Simulation summary

r2SCAN+rVV10 predicts that the palladium copper antimonide PdCu₂Sb₂ (P2₁/m) has a volume of 18.6 A^3/atom.

r2SCAN+rVV10 gives MoO3 (Cmcm) (no spin) a volume of 14.1 A^3/atom. When MoO3 (Pnma) is measured, the volume is 12.68 Å³/atom (diffraction).

r2SCAN+rVV10 predicts that the copper antimonide Cu₃Sb₂ (I4/mmm) has a volume of 17.2 A^3/atom.

r²SCAN predicts that the copper silicide CuSi₂ (P3̄m1) has a volume of 17.0 A^3/atom.

r2SCAN+U predicts that the magnesium niobium vanadium oxide MgNb₂V₂O₈ (P2₁2₁2) has a volume of 11.1 A^3/atom.

r²SCAN predicts that the hafnium zirconium nitride HfZr₂N₄ (Pnma) has a volume of 12.0 A^3/atom.

r²SCAN gives L12 CoPd₃ a volume of 14.2 A^3/atom.

r²SCAN gives TaCo3 (I4/mmm) a volume of 12.1 A^3/atom. In experiments on TaCo3 (Pm-3m), the volume is 12.36 Å³/atom (diffraction).

r²SCAN predicts that the barium iron rhodium boride Ba₂FeRh₄B₄ (Fmmm) has a volume of 15.0 A^3/atom.

r²SCAN predicts that Ca2 Fe1 La1 Nb2 Ni1 O12 Sr1 (Cc) has a volume of 12.2 A^3/atom.

r²SCAN predicts that the sodium copper oxide Na₄Cu₅O₁₀ (C2/m) has a volume of 12.0 A^3/atom.

r2SCAN+rVV10 predicts that the copper gold selenide CuAu₅Se₃ (P1̄) has a volume of 20.5 A^3/atom.

r²SCAN gives the yttrium indium oxide YIn₃O₆ (P2₁/m) a volume of 12.4 A^3/atom.

r²SCAN predicts that CaMg3Zn2P4 (P-3m1) has a volume of 19.1 A^3/atom.

r2SCAN+U predicts that the strontium manganese oxide SrMn₃O₄ (C2/m) has a volume of 12.4 A^3/atom.

r2SCAN+rVV10 gives the magnesium titanium selenide Mg₃TiSe₅ (P3̄m1) a volume of 21.0 A^3/atom.